PbSnO3 [R3m] by MACE-MPA-0 (machine-learned potential) → V/N 14 Å³/atom; vs measured: PbSnO3 (Fd-3m): volume 15.39 Å³/atom (diffraction)
Ru2NiSi6 [I4/mmm] by GGA-PBE → N(E) within ~0.2 eV of EF 0.447 states/eV per atom